Simulation summary

r²SCAN+rVV10 predicts that CdZnGe2As4 in I-4 has a volume of 23.6 A^3/atom.
r²SCAN+rVV10 predicts that CsAgSn3 in I4mm has a volume of 30.0 A^3/atom.
r2SCAN gives Hg3As2O8 in P21/c a volume of 14.8 A^3/atom. Experiment gives it a volume of 14.58 Å³/atom (298 K, diffraction).
HSE06+D3 gives tialite (TiAl2O5) a volume of 9.9 A^3/atom.